Ti2VMo6 (space group C2/m, monoclinic) was studied in r2SCAN meta-GGA, where its average volume per atom equals 15.4 Å³/atom.
Within r2SCAN meta-GGA, C15 HfMo2 is found to have an average volume per atom of 17.9 Å³/atom. When HfMo2 (Fd-3m) is measured, the volume is 17.93 Å³/atom (diffraction).
Rb4Au2O (space group I4/mmm, tetragonal) was studied in r2SCAN meta-GGA, where its average volume per atom equals 37.0 Å³/atom.
Within r2SCAN meta-GGA, InCmS3 (space group Pmc21) is found to have an average volume per atom of 23.4 Å³/atom.
Sc4HfAg (space group P4/mmm, tetragonal) was studied in r2SCAN meta-GGA, where its average volume per atom equals 22.9 Å³/atom.
LaScMg4 (space group F-43m, cubic) was studied in r2SCAN meta-GGA, where its average volume per atom equals 25.8 Å³/atom.
Within r2SCAN+rVV10, Rb2LiNbTe4 (space group Fddd, orthorhombic) is found to have an average volume per atom of 37.9 Å³/atom.
Within r2SCAN meta-GGA, BaHf15O31 (space group P1) is found to have an average volume per atom of 11.6 Å³/atom.
Within r2SCAN meta-GGA, Fe7Zn (space group Fm-3m, cubic) is found to have an average volume per atom of 12.2 Å³/atom.
Within r2SCAN+U, RaSrCo2O6 (space group Amm2, orthorhombic) is found to have an average volume per atom of 13.1 Å³/atom.
La2Rh4PdSn3 (space group P-4m2, tetragonal) was studied in r2SCAN meta-GGA, where its average volume per atom equals 21.0 Å³/atom.
Within r2SCAN+U, Mn4O7F (space group P1) is found to have an average volume per atom of 9.6 Å³/atom.
Na3Ce2USe6 (space group C2/m, monoclinic) was studied in r2SCAN+rVV10, where its average volume per atom equals 27.2 Å³/atom.
Within r2SCAN meta-GGA, LiY2OsO6 (space group P21/c, monoclinic) is found to have an average volume per atom of 11.4 Å³/atom.
NaPuGe2Br8 (space group P2/m, monoclinic) was studied in r2SCAN+rVV10, where its average volume per atom equals 30.9 Å³/atom.
Within r2SCAN meta-GGA, La3Ir2Cu2Ge4 (space group Immm) is found to have an average volume per atom of 20.3 Å³/atom.
Within r2SCAN+rVV10, Sn2H3CPO3Cl2 (space group P-1, triclinic) is found to have an average volume per atom of 15.9 Å³/atom. Experimentally, it has a volume of 16.33 Å³/atom (293 K, diffraction).
La2SeSF2 (space group P4mm, tetragonal) was studied in r2SCAN meta-GGA, where its average volume per atom equals 19.9 Å³/atom.
Within r2SCAN meta-GGA, Ba7SrCu7CoO24 (space group R3m, rhombohedral) is found to have an average volume per atom of 12.2 Å³/atom.
Within r2SCAN meta-GGA, NaMgAsO4 (space group I-4, tetragonal) is found to have an average volume per atom of 15.1 Å³/atom.
Within r2SCAN meta-GGA, RhIr2Al3 (space group P4/mmm, tetragonal) is found to have an average volume per atom of 13.3 Å³/atom.
Within r2SCAN meta-GGA, Ba6Sr10Ca (space group P-31m, trigonal) is found to have an average volume per atom of 59.6 Å³/atom.
Within r2SCAN meta-GGA, CaRh2RuO6 (space group R3, rhombohedral) is found to have an average volume per atom of 11.4 Å³/atom.
Na2ZnPtO4 (space group P2/m, monoclinic) was studied in r2SCAN meta-GGA, where its average volume per atom equals 10.9 Å³/atom.